Calculations on VCu2LiS4 (P-42m, tetragonal) (temperature: 300) with Boltzmann equation in PET-MAD, on a structure that the potential relaxed and DFT didn't yield a Tr(κ_L)/3 at 300 K (BTE, ML interatomic potential) of 7.94 W/mK, a MLIP-BTE lattice thermal conductivity κ_L in the best-conducting direction at 300 K of 10.19 W/mK, a lattice thermal conductivity along the least conductive direction at 300 K (BTE, machine-learned potential) of 3.45 W/mK, a κ_L,max/κ_L,min at 300 K (MLIP, BTE) of 2.95, an average isotopically pure lattice thermal conductivity at 300 K (BTE, machine-learning potential) of 8.01 W/mK and a mean frequency-normalised phonon linewidth at 300 K from MLIP-based Boltzmann transport of 1.98 %.
With r²SCAN, we obtain for Bi3NaSe5 (C2/m, monoclinic) an ion-clamped dielectric constant of 13.43.
In the lab, SnSe (orthorhombic distorted rock salt) shows a band gap of 0.9 eV (300 K, indirect). With HSE, we obtain for SnSe (Pbca, orthorhombic) a calculated E_gap of 1.43 eV.
Calculations on Zr2MgH6 (P-3m1, trigonal) with r²SCAN yield a volume per atom of 9.0 Å³ per atom.
Calculations on TeO2 (112) (P41212, tetragonal) with r²SCAN (remark: perhaps lowered by a distortion) yield a specific surface energy of 0.50 J m⁻².
Calculations on Bi2Ti2O7 (P21) (temperature: 300) with PET-MAD, anharmonic (SCPH), on a structure that the potential relaxed and DFT didn't yield a static ω_min in the supercell (SCPH, ML potential, T = 300 K) of 32 cm⁻¹, a SCPH static frequency of the lowest cell-doubling phonon at 300 K with an MLIP of 33 cm⁻¹, a lowest static optical phonon frequency at Γ, if that mode is polar (SCPH, ML potential, 300 K) of 32 cm⁻¹, a σ^A (300 K, SCPH, MLIP, incl. zero-point motion) of 0.29, a F_vib(300 K, SCPH, MLIP) of 25.6 meV atom⁻¹ and a minimum T with no imaginary phonon modes (SCPH + MLIP) of 0.0 K.
With r²SCAN, we obtain for AlYF6 (R-3, rhombohedral) (temperature: 300, grain: 20) a r2SCAN-BTE phonon thermal conductivity at 300 K, maximised over all directions of 2.45 W/mK, an isotropic average of the lattice thermal conductivity tensor at 300 K without isotopic disorder (phonon Boltzmann equation, r2SCAN meta-GGA) of 2.00 W/mK, a Γ_4ph/Γ_total of heat-carrying phonons at 300 K (r2SCAN, BTE) of 24.0 %, a Λ_50 at 300 K (phonon BTE, r2SCAN) of 2.5 nm, a κ_L along a at 300 K (BTE, r2SCAN) of 1.77 W/mK and a κ_ph(300 K) parallel to b from the Peierls–Boltzmann equation at the r²SCAN level of 1.77 W/mK.
With r²SCAN, we obtain for Mo3TiN4 (Fmm2, orthorhombic) a DOS at the Fermi level of 0.38 per eV per atom.
With r²SCAN, we obtain for MoHf3C4 (Cmmm, orthorhombic) an enthalpy of formation of -0.79 eV per atom.
Calculations on KSiB3 (R-3m, rhombohedral) with r2SCAN+rVV10 yield a B_0 of 104 GPa.
Calculations on Sn4GeSbI (F222, orthorhombic) with r²SCAN yield a volume per atom of 33.1 Å³ per atom.
In experiments on NbS3 (P-1), the band gap is 1.0 eV (photoconduction edge). Calculations on NbS3-I (P-1) with HSE06+D3 yield a calculated E_gap of 0.97 eV.
With Meep, on r2SCAN with the gap of HSE06, we obtain for NbSi2N4 (P63/mmc, hexagonal) an extinction ratio of the wire grid at 248 nm of 18.0 dB and a transmission of the wire grid at 248 nm of 56 %.
With r²SCAN, we obtain for Pd8AuGe2 (C2/m) a B_0 of 155 GPa.
Calculations on LuCu6Ta7O22 (C2) (temperature: 300) with HSE yield a largest principal value of the lattice thermal conductivity tensor at 300 K (HSE06, phonon BTE) of 1.38 W/mK, a mean lattice contribution to the thermal conductivity at 300 K with all elements monoisotopic (Boltzmann equation, HSE06) of 1.27 W/mK, a four-phonon scattering fraction for heat-carrying phonons at 300 K (BTE, HSE06) of 14.9 %, a cutoff MFP giving half of the total lattice thermal conductivity at 300 K by the BTE with the HSE06 hybrid functional of 2.3 nm, an a-axis lattice thermal conductivity at 300 K (BTE, HSE06) of 1.15 W/mK and a lattice contribution to the thermal conductivity along b at 300 K (Boltzmann transport, HSE06 hybrid functional) of 1.38 W/mK.
With r²SCAN, we obtain for Cu6MnLi (Fm-3m, cubic) a crystallographic density D_x of 7.66 g/cm³, a decomposition energy (negative if stable) of 32 meV atom⁻¹, an atomisation energy per atom of 3.53 eV per atom and a DOS at the Fermi level of 0.35 per eV per atom.